{"compound": "AgCuS", "space_group": "Cmcm", "method": "hybrid DFT (HSE06)", "calculated band gap [eV]": 1.20, "expt.": "AgCuS (room-temperature orthorhombic (beta), Cmc21): band gap = 0.9 eV (optical diffuse reflectance)"}